Task: estimate the DFT-PBEsol result for GaRuO<sub>3</sub> in R-3, No. 148 (lattice fixed to that of RuAlO<sub>3</sub>).
Answer: mean distance to the nearest neighbour 1.898 Å and mean distance from the Ga site to its 6 nearest neighbours 1.959 Å

Task: estimate the PET-OMAD-S (machine-learned potential) result for Al<sub>2</sub>Ga<sub>2</sub>AsSb<sub>3</sub> in Pmm2, No. 25 (ordered, space group Pm).
Answer: energy relative to the Pmm2 order 1.009 meV/atom

Q: What does DFT-PBEsol give for Li4RuO4 in I4/m?
A: The transverse speed of sound in a polycrystal is 2.881 km/s and the elastic Debye temperature is 444.7 K.

Task: estimate the DFT-PBEsol result for InV<sub>2</sub>O<sub>6</sub> in C2/m, No. 12 (biaxially strained by +2.25% in the (001) plane).
Answer: volume 11.6 Å³ per atom

Q: What does DFT-HSE06 give for In2CrO6 in I-42m (on the lattice of In2MoO6)?
A: The calculated smallest direct gap is 3.225 eV.

In the lab, NiTe2 (P-3m1) shows a formation enthalpy of -21 kcal/mol (298 K).
Q: What does r²SCAN+rVV10 give for NiTe2 in P63/mmc?
A: The formation energy is -0.12 eV per atom.

Task: estimate the DFT-PBEsol result for Ni<sub>4</sub>MnCo in Pm, No. 6 (lattice fixed to that of CoPtNi<sub>4</sub>).
Answer: density of states within about 0.2 eV of the Fermi level 1.219 states/eV per atom, spin polarisation near the Fermi level -51.64 % and largest spin moment on one atom 3.085 μB

Q: What does BEEF-vdW give for Sn<sub>4</sub>PdAu in I-4m2, No. 119?
A: The volume is 24.8 Å³ per atom.

Task: estimate the DFT-r2SCAN result for TaMnC in P-62m.
Answer: volume 10.4 Å³ per atom

Q: What does SOGGA give for NiZr<sub>4</sub> in I4/mmm, No. 139?
A: The density of states within about 0.2 eV of the Fermi level is 1.026 states/eV per atom.

Task: estimate the DFT-HSE06 result for CuNiBa<sub>6</sub> in P-31c, No. 163.
Answer: formation energy 0.00 eV per atom

Q: What does RPA@r²SCAN give for SnCN2 in R-3m?
A: The formation energy is 0.37 eV per atom.

Experimentally, MoPb2O5 (C2/m) has a band gap of 4.25 eV (single crystal, optical absorption edge).
Q: What does QSGW give for MoPb<sub>2</sub>O<sub>5</sub> in I4mm, No. 107?
A: The calculated band gap is 4.54 eV.

Q: What does MS1 give for TeAsI in Pm, No. 6 (Pm site ordering, fraction of unlike pairs = 67%) (remark: doubtful: it includes the strain energy of another functional's geometry)?
A: The energy relative to the P21/m order is 170.9 meV/atom.

Task: estimate the HISS result for C<sub>6</sub>H<sub>16</sub>Al<sub>2</sub>Cl<sub>4</sub>N<sub>2</sub> in P-1, No. 2 (-0.5% uniaxial deformation along [010]).
Answer: calculated smallest direct gap 7.963 eV

Task: estimate the PET-OMat-S (machine-learned potential) result for Zn<sub>4</sub>NiLu in F-43m, No. 216.
Answer: longitudinal speed of sound in a polycrystal 3.627 km/s, transverse speed of sound in a polycrystal 1.361 km/s and elastic Debye temperature 184.1 K

Task: estimate the MACE-MPA-0 (machine-learned potential) result for Ti<sub>2</sub>N<sub>2</sub>S in P-3m1, No. 164.
Answer: volume 12.2 Å³ per atom

Q: What does PET-OMat-S (machine-learned potential) give for Cu<sub>5</sub>Ag<sub>4</sub>Co in P3m1, No. 156?
A: The elastic constant C44 is 27.04 GPa, the Poisson's ratio (Hill average) is 0.370, the longitudinal speed of sound in a polycrystal is 4.147 km/s, the transverse speed of sound in a polycrystal is 1.882 km/s and the elastic Debye temperature is 260.2 K.

Measurements on unstrained CuAl2 (CuAl2 type, I4/mcm) find a band gap of 0 eV (a metal, no gap).
Task: estimate the r²SCAN+D3(BJ) result for θ-CuAl<sub>2</sub> (biaxially strained by -1.2% in the (100) plane).
Answer: calculated band gap 0.00 eV

Task: estimate the rev-vdW-DF2 result for Hf4SnS6Se4 in P3m1 (at 0.5 GPa).
Answer: calculated smallest direct gap 1.155 eV

Q: What does HSE12s give for AuNb<sub>8</sub> in I4/mmm, No. 139 (biaxially strained by +2% in the (001) plane)?
A: The volume is 18.1 Å³ per atom.

Q: What does DFT-PBEsol give for TiBaP<sub>2</sub> in R-3m, No. 166 (lattice fixed to that of BaHfP<sub>2</sub>)?
A: The bulk modulus is 55 GPa.

Task: estimate the MACE-MPA-0 (machine-learned potential) result for NbTa<sub>3</sub>O<sub>5</sub> in Cm, No. 8 (remark: doubtful: it relaxed to a cell whose proportions differ from the given one's by over 8%).
Answer: lowest optical phonon at the zone centre (negative if imaginary) 92.61 cm⁻¹

Q: What does MVS give for CaSrO<sub>2</sub> in P-3m1, No. 164?
A: The calculated band gap is 3.62 eV.